Formula; Space group; Case; Theory; Result; experiment
Nb₂B₃; Cmcm, orthorhombic; -; r²SCAN; "lattice parameter a 3.307 Å; length of lattice vector b 19.50 Å; cell parameter along the c axis 3.126 Å; ρ 7.192 g/cc; average nearest-neighbor distance ⟨dNN⟩ 2.049 Å; average distance from Nb to its 7 nearest neighbors 2.427 Å"; -
CaTlSCl; -; sheet, two layers, parallel, Tl over Ca; r²SCAN+rVV10; "lattice parameter a 4.039 Å; average nearest-neighbor distance ⟨dNN⟩ 2.805 Å; height difference Δz between the highest and lowest atoms 12.78 Å; spacing d between monolayer centers in the bilayer 7.980 Å"; -
SnCo₂Mn; Fm3̄m, cubic; -; PBEsol; "lattice parameter a 5.901 Å; ρ 9.425 g/cc; average nearest-neighbor distance ⟨dNN⟩ 2.555 Å; average distance from Mn to its 8 nearest neighbors 2.555 Å"; a = 5.989 Å (L2_1 (Heusler))
rutile SnO2; P42/mnm; -; r²SCAN; "lattice parameter a 4.760 Å; cell parameter along the c axis 3.201 Å; ρ 6.902 g/cc; average nearest-neighbor distance ⟨dNN⟩ 2.059 Å; average distance from Sn to its 6 nearest neighbors 2.064 Å"; a = 4.74, c = 3.187 Å (powder, room-temperature XRD), density = 6.95 g/cm³ (298 K)